DFT results

rVV10 gives OsInOCl4 (space group C2/m) a volume per atom of 21.6 Å³/atom.
HSEsol predicts that ScNbO₄ (space group Cmc2₁) ((001) plane strained biaxially by +1.6%) has a calculated Eg (direct) of 4.336 eV, a ΔE vs. the undeformed cell of 5.787 meV atom⁻¹ and an avg. in-plane stress (+ = tension) of 4.645 GPa. As measured, ScNbO4 (P2/c) has an optical gap of 4.8 eV (from a fit with excitons, not a Tauc plot, at room temperature, by diffuse reflectance, on a powder).
SevenNet-l3i5 (machine-learned potential) gives CaGa₂Bi₂O₇ (space group R32) an enthalpy of formation of -1.73 eV/atom.
N12 gives VNi6Bi (space group P4/mmm) (-2% biaxial strain in the (001) plane) a volume per atom of 12.0 Å³/atom.
r²SCAN gives AlCuN (space group P4/nmm) (at p = 12 GPa) a volume per atom of 9.4 Å³/atom.
GGA-PBEsol gives HfTaN (space group P3m1) a volume per atom of 14.1 Å³/atom.
rMS-RPBEl predicts that Cs₂PtC₂ (space group P3̄m1) has an enthalpy of formation of -0.05 eV/atom.
r²SCAN gives YLuTa₂O₈ (space group C2) an enthalpy of formation of -3.54 eV/atom.
GGA-PBEsol predicts that GaAlB₂P₄ (space group Cm) (remark: without LO-TO splitting) has a highest optical phonon frequency at Γ of 718 cm-1.
PET-MAD-S 1.6 (machine-learned potential) gives Ca₃SnF₂ (space group Cmcm) ((001) plane strained biaxially by +1.6%) a volume per atom of 23.7 Å³/atom.
r2SCAN+rVV10 gives Zr₄PtCu (space group I422) an average DOS within approximately ±0.2 eV of the Fermi level of 0.977 states/eV per atom.
DFT-LDA predicts that YScS₂ (space group P4/mmm) has an aggregate compressional wave velocity VP of 6.457 km s⁻¹, an isotropic aggregate VS of 3.513 km s⁻¹ and a Debye temperature derived from elastic moduli of 441.5 K.